When Ba2FeTaO6 in P4/mmm is calculated with r²SCAN+U, the density is 7.23 g/cm³ and the formation energy with respect to competing phases is 41 meV per atom. When Ba2Zn3As2O2 in I4/mmm is calculated with r²SCAN+rVV10, the density is 6.37 g/cm³, the formation energy with respect to competing phases is -5 meV per atom and the atomisation energy per atom is 3.87 eV/atom. We ran r²SCAN+rVV10 on defect chalcopyrite magnesium gallium selenide and found that its density is 4.54 g/cm³, its formation energy with respect to competing phases is -8 meV per atom and its atomisation energy per atom is 3.59 eV/atom. We ran DFT (PBE) on tetragonal Lu₄Ir₉Ge₄ in I4/mmm, no. 139 and found that its density is 15.56 g/cm³, its formation energy with respect to competing phases is 110 meV per atom, its atomisation energy per atom is 6.38 eV/atom and its Fermi-level density of states is 0.75 per eV per atom. When orthorhombic KMoF₆ in Immm, no. 71 is calculated with r²SCAN+U, the calculated direct band gap is 1.66 eV. When triclinic K₉(CN₂)₄(N₃) in P-1, no. 2 is calculated with DFT (r2SCAN), the net spin moment is 0.00 μB/atom. We ran r²SCAN+U on Al2CrMoO6 in R3 and found that its maximum local magnetic moment is 2.33 Bohr magnetons, its μ_0M_s is 0.00 T and its energy gain of the FM state over the most stable alternative spin configuration is -108 meV per magnetic atom. When tetragonal Sr₃CoO₅ in I4/mcm, no. 140 is calculated with r²SCAN+U, the net spin moment is 0.00 μB/atom. We ran DFT (r2SCAN) on CsAlF4 in C2/c and found that its atomic volume is 18.4 A^3/atom. Measurements on CsAlF4 (P-62m) find a volume of 16.12 Å³/atom (diffraction). When monoclinic Ca₂Pd₂In in C2/c, no. 15 is calculated with DFT (r2SCAN), the net spin moment is 0.00 μB/atom. We ran r²SCAN+rVV10 on tetragonal Ba₃Cu₂Sc₂O₅Se₂ in I4/mmm, no. 139 and found that its density is 6.02 g/cm³, its formation energy with respect to competing phases is -19 meV per atom and its atomisation energy per atom is 5.75 eV/atom. We ran PBE0 on LaMgAuSb2 in P3m1 and found that its atomic volume is 27.8 A^3/atom. When tetragonal CaLu₂O₂F₄ in I4/mmm, no. 139 is calculated with hybrid DFT (HSE06), the net spin moment is 0.00 μB/atom. We ran DFT (PBE) on half-Heusler zirconium nickel stannide and found that its net spin moment is 0.00 μB/atom. When cubic Ta₂CrRh in Fm-3m, no. 225 is calculated with DFT (r2SCAN), the density is 14.05 g/cm³, the formation energy with respect to competing phases is 146 meV per atom, the atomisation energy per atom is 6.38 eV/atom and the Fermi-level density of states is 0.93 per eV per atom. We ran DFT (r2SCAN) on Pd2CuGe in Fm-3m and found that its heat of formation is -0.30 eV/atom. We ran r²SCAN+rVV10 on rhombohedral K₃BiBr₆ in R3, no. 146 and found that its atomic volume is 37.7 A^3/atom. We ran DFT (PBE) on hexagonal PrBeSi in P6₃/mmc, no. 194 and found that its density is 5.03 g/cm³, its formation energy with respect to competing phases is -53 meV per atom and its Fermi-level density of states is 0.59 per eV per atom. We ran DFT (r2SCAN) on cubic MnFeRhSi in F-43m, no. 216 and found that its atomic volume is 12.2 A^3/atom. We ran DFT (r2SCAN) on monoclinic Ag₅Pb₂O₆ in C2, no. 5 and found that its heat of formation is -0.49 eV/atom. We ran DFT (r2SCAN) on orthorhombic K₂CoH₇ in Pmmn, no. 59 (spin polarisation off) and found that its atomic volume is 13.0 A^3/atom. When triclinic PdTeCl₂ in P-1, no. 2 is calculated with hybrid DFT (HSE06), the calculated bandgap energy is 1.74 eV. When cubic GdPt₂ in Fd-3m, no. 227 is calculated with DFT (PBE), the modulus of rigidity (G) is 73 GPa and the elastic modulus (E) is 189 GPa. We ran r²SCAN+rVV10 on hexagonal SrIn₂As₂ in P6₃/mmc, no. 194 and found that its density is 5.52 g/cm³, its formation energy with respect to competing phases is -61 meV per atom and its atomisation energy per atom is 3.47 eV/atom. We ran DFT (r2SCAN) on monoclinic Ce₂ZrO₆ in P2₁/m, no. 11 and found that its K0 is 169 GPa. When hexagonal MgMn₆In₂Ga₂Sn₂ in P6/mmm, no. 191 is calculated with DFT (r2SCAN), the density is 6.71 g/cm³, the atomisation energy per atom is 3.01 eV/atom and the Fermi-level density of states is 0.686 per eV per atom. We ran r²SCAN+U on cubic CeCu₃Co₄O₁₂ in Im-3, no. 204 and found that its density is 6.89 g/cm³, its formation energy with respect to competing phases is 28 meV per atom and its Fermi-level density of states is 0.35 per eV per atom. We ran r²SCAN+rVV10 on MnFeSe2 in Cm and found that its atomic volume is 23.3 A^3/atom. We ran the learned potential PET-OMATPES, at its own relaxed structure and not DFT's on tetragonal Mn₃Ni₄Be₂Tl in I4/mmm, no. 139 and found that its V0 (MLIP-relaxed structure) is 13.12 A^3/atom, its formation energy ΔEf with structures relaxed and evaluated by a machine-learned interatomic potential is -0.217 eV/atom and its machine-learned force field energy above the hull of competing phases at MLFF-optimised geometries is 126 meV per atom. When monoclinic Ti₅O₇Cl₆ in C2, no. 5 is calculated with DFT (r2SCAN), the atomic volume is 28.4 A^3/atom. We ran r²SCAN+U on tetragonal RbCrF₅ in P4/m, no. 83 and found that its maximum local magnetic moment is 1.61 Bohr magnetons, its μ_0M_s is 0.00 T and its energy gain of the FM state over the most stable alternative spin configuration is -10 meV per magnetic atom. When hexagonal Ba₃BeO₃Te in P6₃/mmc, no. 194 is calculated with DFT (PBE), the heat of formation is -2.43 eV/atom.